Hg4Mg2Se5S [P1]; PBEsol; compression modulus: 51 GPa
VTa2O6 [Cm]; MACE-MPA-0 (machine-learned potential); compression modulus: 174 GPa
CaMn2Bi2 [P21/m]; r2SCAN (remark: not the ground state); compression modulus: 44 GPa; vs lab value: CaMn2Bi2 (trigonal La2O3-type, P-3m1): bulk modulus = 38.6 GPa (single crystal, 296 K, single-crystal XRD compression curve)
MgAgP [F-43m]; PBEsol; compression modulus: 79 GPa
Hf3WScY2N8 [C2/m]; MACE-MPA-0 (machine-learned potential); compression modulus: 203 GPa
AlZn2Ba [R3m]; MACE-MPA-0 (machine-learned potential); compression modulus: 41 GPa
Rb2Hg2SnI4 [I4/mmm]; MACE-MPA-0 (machine-learned potential); compression modulus: 13 GPa
ZnIn2SnN4 [Pmm2]; GAM; compression modulus: 109 GPa